HSE06@PBE run on beta-lithium antimonide, under uniaxial strain of +0.8% in the [110] direction finished: calculated band gap = 1.16 eV; vs observed: unstrained Li3Sb (β, Fm-3m): band gap = 1.25 eV
B3PW91 run on zinc selenide finished: calculated band gap = 2.56 eV; vs observed: band gap = 2.7 eV (p-type)
PET-OMat-S (machine-learned potential) run on TaTiC (R3m) (remark: without LO-TO splitting) finished: highest zone-center phonon frequency = 658 cm-1
PBEsol run on Na2BrCl (P4/mmm) finished: longitudinal speed of sound in a polycrystal = 3.883 km/s, transverse speed of sound in a polycrystal = 2.209 km/s, elastic Debye temperature = 253.6 K
GW (G0W0 from PBE) run on zinc-blende beryllium sulfide finished: calculated smallest direct gap = 7.321 eV
PBEsol run on SiGe (Pmma) finished: shear modulus (Hill average) = 56.06 GPa, Young's modulus (Hill average) = 136.7 GPa, Poisson's ratio (Hill average) = 0.220, Vickers hardness (empirical estimate) = 8.466 GPa, longitudinal speed of sound in a polycrystal = 6.300 km/s
r2SCAN run on hexagonal diamond silicon, +1% equibiaxial strain in (0001) finished: volume = 20.5 Å³/atom; vs observed: unstrained Si (Fd-3m): volume = 20.02 Å³/atom (diffraction)
LDA run on NaInSe2 (R-3m) finished: calculated smallest direct gap = 1.069 eV
PBE+D3 run on cubic boron arsenide finished: volume = 13.8 Å³/atom; vs observed: volume = 13.63 Å³/atom (diffraction)
PET-OMAD-S (machine-learned potential) run on L12 Ti3Al (Pm-3m) finished: shear modulus (Hill average) = 44.87 GPa, Young's modulus (Hill average) = 117.6 GPa, highest zone-centre vibration of the computed cell = 300.6 cm⁻¹, energy of mixing from Al and Ti in the Fm-3m structure = -303.1 meV/atom, Poisson's ratio (Hill average) = 0.311, longitudinal speed of sound in a polycrystal = 6.097 km/s; vs observed: Ti3Al (P63/mmc): shear modulus = 59 GPa, Poisson's ratio = 0.31 (polycrystal, 298 K); Ti3Al (α2, P63/mmc): Young's modulus = 145 GPa
PBEsol run on Nb2TiC3 (P-3m1) finished: lowest optical phonon at the zone centre (negative if imaginary) = 136.6 cm⁻¹, resistivity from phonons at 300 K (in the basal plane) = 18.68 μΩ cm, resistivity from phonons at 300 K (along c) = 17.27 μΩ cm, electron-phonon coupling constant λ = 0.606, electrons' mean free path at 300 K = 5.218 nm
PBE run on RePt (Pmma) (remark: without LO-TO splitting) finished: highest zone-center phonon frequency = 177 cm-1
PBEsol run on Mo2CSi (P-6m2) finished: lowest optical phonon at the zone centre (negative if imaginary) = 190.9 cm⁻¹, resistivity from phonons at 300 K (in the basal plane) = 25.78 μΩ cm, resistivity from phonons at 300 K (along c) = 15.05 μΩ cm, electron-phonon coupling constant λ = 0.330, electrons' mean free path at 300 K = 7.383 nm
LDA run on Li2HI (P4/mmm) finished: volume = 19.1 Å³/atom
PBEsol run on WMoC (I41md) finished: phonon-limited resistivity at 300 K = 21.2 μΩ cm
EAM (force field) run on TiTaW2 (P4mm) finished: volume = 16.7 Å³/atom